First-principles data

| Compound | Space group | Case | Method | Remark | Result | measured |
|---|---|---|---|---|---|---|
| BeB₂C₂ | Pmmn | point defect Be_B⁰ (site 3 of 3), 40 atoms per supercell | r2SCAN | - | average outward displacement of the defect's nearest neighbors 0.094 angstrom; largest displacement magnitude among host-lattice atoms 0.127 angstrom | - |
| W-Ni compound W₄Ni₃ | Cm | (010) facet, film thickness 4.0 Å | WC | doubtful: it includes the strain energy of another functional's geometry | surface energy per unit area 3.1 J m⁻² | - |
| gold indium antimonide AuInSb | P3m1 | (112̄0) facet, film thickness 8.1 Å | PBEsol | - | electronic density of states near the Fermi level (within about 0.2 eV) 0.505 states/eV per atom | - |
| gadolinium nickel oxide GdNi₇O₁₂ | Im3̄ | point defect Zn_Ni (6-fold site), 1 in every 14 substituted | HSE06 | doubtful: the cell isn't fully relaxed | electronic density of states near the Fermi level (within about 0.4 eV) 0.063 states/eV per atom; spin polarization around the Fermi energy 100 %; net μ_spin per cell 26 μB; largest local magnetic moment (spin contribution) 6.957 μB | - |
| Zr-Ag compound ZrAg₅ | P4/mmm | - | OFR2 | - | electronic density of states near the Fermi level (within about 0.2 eV) 0.491 states/eV per atom | - |
| SnIn₂TeO₈ | Cmmm | (010) facet, film thickness 3.5 Å | HSE12s+SOC | - | ionization potential 7.8 eV | - |
| WC-type niobium(III) nitride | P6̄m2 | - | AM05 | - | electronic density of states near the Fermi level (within about 0.4 eV) 0.158 states/eV per atom | - |
| rubidium gold selenide RbAuSe | Cmcm | (100) facet, film thickness 10.1 Å | HISS | - | calculated band gap 2.8 eV | - |
| zirconium titanium telluride ZrTi₂Te₆ | P3̄1m | free-standing 2D crystal, 1 ML | rev-vdW-DF2 | - | calculated band gap 0.0 eV | - |
| Al₃GaB₂As₆ | P3m1 | point defect Sn_As (site 6 of 6), 1 in every 18 substituted | HSE06 | doubtful: it includes the strain energy of another functional's geometry | substitution energy E_sub 2.3 eV | - |
| α-phosphorus(V) nitride | C2/c | point defect As_N (site 2 of 3), 1 in every 20 substituted | PBEsol | - | substitution energy E_sub 3.7 eV | - |
| Hf-Pt-Au compound HfPt₂Au | P4/mmm | (110) facet, film thickness 12.2 Å | r2SCAN | - | surface energy per unit area 1.4 J m⁻² | - |
| lithium strontium ruthenium oxide LiSr₂RuO₆ | P2₁/c | point defect Na_Sr, 1 in every 8 substituted | r2SCAN | - | a 5.526 angstrom; unit-cell parameter b 5.524 angstrom; unit-cell edge length c 9.515 angstrom; avg. dopant–NN distance (12 neighbors) 2.765 angstrom; relative change in volume per atom -0.765 % | - |
| Ni5GaBi | P4/mmm | - | vdW-DF2 | - | electronic density of states near the Fermi level (within about 0.4 eV) 0.705 states/eV per atom | - |
| Pd-Ag-Sn compound PdAg₄Sn | C2/m | - | HSE06 | doubtful: it includes the strain energy of another functional's geometry | ΔEf -0.1 eV/atom | - |
| Mg-Nb-Ir compound MgNb₂Ir₂ | P4/mbm | (100) facet, film thickness 3.8 Å | PBEsol | - | workfunction 4.4 eV | - |
| La2Ag3CuSn4 | P-4m2 | neutral Sn vacancy (site 3 of 3), 30-atom cell | HISS | - | electronic density of states near the Fermi level (within about 0.4 eV) 0.323 states/eV per atom | - |
| Ru-Pt-Ni-Al compound Ru₂PtNiAl₄ | P4mm | (110) facet, film thickness 10.6 Å | PBEsol | - | surface energy per unit area 2.0 J m⁻² | - |
| Co-Zn compound Co₃Zn | P4/mmm | - | PBEsol | - | net magnetic moment μ 1.1 μB per atom | - |
| Hf2TiNi | P4/mmm | (110) surface, 6.6 Å film | LDA | doubtful: it includes the strain energy of another functional's geometry | surface energy per unit area 2.2 J m⁻² | - |
| WRh5 | P-62m | neutral Rh-on-W antisite, 36-atom cell, Rh-rich | SCAN | doubtful: it includes the strain energy of another functional's geometry | E_f 0.1 eV | - |
| TaCo8 | I4/mmm | neutral Co vacancy (next to 10 Co and 2 Ta), 27-atom cell, Ta-rich | r²SCAN+rVV10 | doubtful: it includes the strain energy of another functional's geometry | E_f 1.6 eV | - |
| indium gallium arsenide In₃GaAs₄ | Pm3̄m | - | rSCAN | - | calculated band gap 0.0 eV | In0.75Ga0.25As (alloy, F-43m): band gap = 0.57 eV (12 K, band-to-band photoluminescence peak) |
| Sr2FeNbO6 | P21/c | (010) surface, 8.3 Å film | r2SCAN | not the ground state | largest local magnetic moment (spin contribution) 4.045 μB | - |
| Al₂NdLaO₂Se₄ | Cm | - | PBEsol | - | density 6.216 g/cm^3; average nearest-neighbor distance 2.311 angstrom; a 11.35 angstrom; unit-cell parameter b 3.852 angstrom; unit-cell edge length c 8.369 angstrom; β (conventional cell) 90.80 deg | - |
| La-Cu-Sn compound La₂CuSn₆ | Amm2 | (010) facet, film thickness 8.9 Å | HSE06 | doubtful: it includes the strain energy of another functional's geometry | surface energy per unit area 0.8 J m⁻² | - |
| FeB (iron monoboride) | Cmcm | point defect Mn_Fe, 1 in every 12 substituted | PBEsol | - | a 2.847 angstrom; unit-cell parameter b 7.399 angstrom; unit-cell edge length c 2.948 angstrom; avg. dopant–NN distance (7 neighbors) 2.133 angstrom; relative change in volume per atom 0.465 % | - |
| NbTaCSe₂ | P3m1 | free-standing 2D crystal, 1 ML | r²SCAN+D3(BJ) | - | ΔEf -0.9 eV/atom | - |
| alpha-Si3N4 | P31c | Te substituting for Si (site 2 of 2), 1 in 12 | TM | doubtful: it includes the strain energy of another functional's geometry | substitution energy E_sub 7.8 eV | - |
| Ca₃V₂O₈ (tricalcium divanadate) | C2/m | - | HSE06 | - | calculated band gap 5.1 eV | Ca3V2O8 (R3c): band gap = 3.55 eV (powder, UV-vis diffuse reflectance) |
| YNaPO₄F | C2/m | point defect Hf_Y, 1 in every 4 substituted | r2SCAN | - | net μ_spin per cell 1 μB | - |
| YAlN2 | Pna21 | (010) surface, 10.5 Å film | sX-LDA | doubtful: it includes the strain energy of another functional's geometry | surface energy per unit area 1.7 J m⁻² | - |